r2SCAN+rVV10 predicts that Tl2HfI6 (P-3) has an atomic volume of 40.2 A^3/atom.
r2SCAN+rVV10 gives I12NSc6Y (R-3, no. 148) an atomic volume of 31.5 A^3/atom.
r2SCAN gives CoFeLuTi (F-43m, no. 216) an atomic volume of 15.2 A^3/atom.
r2SCAN+U gives Cr2F5K2N (P4/mmm, no. 123) an atomic volume of 12.6 A^3/atom.
r2SCAN gives C2K2 (Pnma, no. 62) an atomic volume of 23.8 A^3/atom. In experiments on C2K2 (C2/m), the volume is 32.07 Å³/atom (diffraction).
r2SCAN predicts that CrCuF6Rb (C2, no. 5) has an atomic volume of 14.9 A^3/atom.
r2SCAN+rVV10 gives PbAl2O4 (Ama2) an atomic volume of 13.9 A^3/atom. In experiments on PbAl2O4 (Ama2), the volume is 14.14 Å³/atom (diffraction).
r2SCAN predicts that BaGe2S5 (Cm) has an atomic volume of 25.0 A^3/atom. As measured, BaGe2S5 (Fd-3m) has a volume of 25.84 Å³/atom (diffraction).
r2SCAN+rVV10 gives BiBr6K2 (P2_1/c, no. 14) an atomic volume of 33.4 A^3/atom.
r2SCAN predicts that AuF4Rb (P4/mbm, no. 127) has an atomic volume of 18.9 A^3/atom. Measurements on AuF4Rb (I4/mcm) find a volume of 18.86 Å³/atom (diffraction).
r2SCAN predicts that Ca3Mn5N8 (P-4, no. 81) has an atomic volume of 12.7 A^3/atom.
r2SCAN predicts that CoF6Rb2 (I4/mmm, no. 139) has an atomic volume of 16.6 A^3/atom. In the lab, CoF6Rb2 (Fm-3m) shows a volume of 16.82 Å³/atom (diffraction).
r2SCAN+rVV10 predicts that EuGaF5 (P21) has an atomic volume of 12.2 A^3/atom.
r2SCAN gives BiKO8Se2 (R-3, no. 148) an atomic volume of 15.6 A^3/atom.
r2SCAN+U gives NiO6Sr2W (P2, no. 3) an atomic volume of 14.7 A^3/atom. Experimentally, NiO6Sr2W (I4/m) has a volume of 12.22 Å³/atom (diffraction).
r2SCAN predicts that Pd2Sb (Pnma, no. 62) has an atomic volume of 17.6 A^3/atom.
r2SCAN+rVV10 gives CrCsTe (P4/nmm, no. 129) an atomic volume of 33.3 A^3/atom.
r2SCAN predicts that Br4Li2Pd (I4/m, no. 87) has an atomic volume of 26.0 A^3/atom.
PBE predicts that FNa4O4V (P2_1, no. 4) has an atomic volume of 15.6 A^3/atom.
r2SCAN+rVV10 predicts that CdPtF6 (R-3) has an atomic volume of 13.3 A^3/atom. As measured, it has a volume of 13.82 Å³/atom (diffraction).
PBE gives LaB2C2 (P4/mbm) an atomic volume of 11.6 A^3/atom. Measurements on it find a volume of 11.55 Å³/atom (diffraction).
r2SCAN+U+rVV10 gives Cl3CoTl (Pm-3m, no. 221) an atomic volume of 23.0 A^3/atom.
r2SCAN+rVV10 predicts that Pb2OIF (Cmme) has an atomic volume of 23.4 A^3/atom.
r2SCAN predicts that Ga3PSe3 (Pc, no. 7) has an atomic volume of 23.5 A^3/atom.